Calculated properties

Crystal	Space group	measured	Functional	Volume [Å³ per atom]
monoclinic MgZn3Si4N8	C2	-	HSE	10.3
NbS2	Cm	-	rVV10	20.0
trigonal PdAuAgSn2	P3m1	-	HSE	20.7
orthorhombic Pd2Pt6In	Imm2	-	HISS	15.3
Ca3MgGe8O20	Pm	-	GGA-PBEsol	10.7
monoclinic CoCu2In3	C2/m	-	GGA-PBEsol	15.6
Sr2Ni2As2N	P-1	-	GGA-PBEsol	18.3
half-Heusler ThRhSb	-	-	GGA-PBEsol	24.4
tetragonal Y4Bi3PS4	I-42m	-	PET-OMat-S (machine-learned potential)	24.2
monoclinic SrYO4	C2/m	-	SevenNet-l3i5 (machine-learned potential)	15.3
monoclinic FeCo6NiPd	Cm	-	GGA-PBEsol	11.0
orthorhombic Nb3Mo	Fmmm	-	GGA-PBEsol	16.8
hexagonal TaMo3C2N2	P-6m2	-	PET-OMAD-S (machine-learned potential)	10.2
Al8N4As3P	Cm	-	r²SCAN	15.2
rhombohedral CrNbCN	R3m	-	PET-OMat-S (machine-learned potential)	10.1
SnZrS3	Pnma	volume 23.63 Å³/atom (295 K, diffraction)	PET-MAD-S 1.6 (machine-learned potential)	25.2
orthorhombic ZnIn2Se2S2	Cmm2	-	HSE	25.9
ZrSnSSe3	Pm	-	HSE06+D3	25.8
monoclinic In3GaAl2Te6	Cm	-	r2SCAN+D3(BJ)	33.4
orthorhombic Ca4ZnCdN4	Cmmm	-	vdW-DF-C09	16.2
Na4OBr2	I4/mmm	volume 21.77 Å³/atom (diffraction)	MACE-MPA-0 (machine-learned potential)	22.4
InSbS3	C2/m	-	HSE06+D3	24.5
orthorhombic YAuGe	Cmcm	YAuGe (P63mc): volume 20.52 Å³/atom (diffraction)	r²SCAN	21.3
Heusler YCu2In	Fm-3m	volume 17.98 Å³/atom (diffraction)	PET-OMat-S (machine-learned potential)	18.2
cubic CuSnBi	F-43m	-	BLYP	27.1
orthorhombic Ta5VFeIr	Pmm2	-	r²SCAN	16.0
tetragonal Rb4AlIn5	I4mm	-	HSE	37.8
rhombohedral PbNb2V2O11	R-3m	-	HSE	15.0
Hg3In2GaTe3I3	P31m	-	r2SCAN+D3(BJ)	35.7
Al3InGe4O14	R-3m	-	TM	9.6
orthorhombic Sr2Pd3ZnAl2Ga2	I212121	-	HSE	20.4
monoclinic Ba3Cu6SiGe2	C2/m	-	r²SCAN	21.8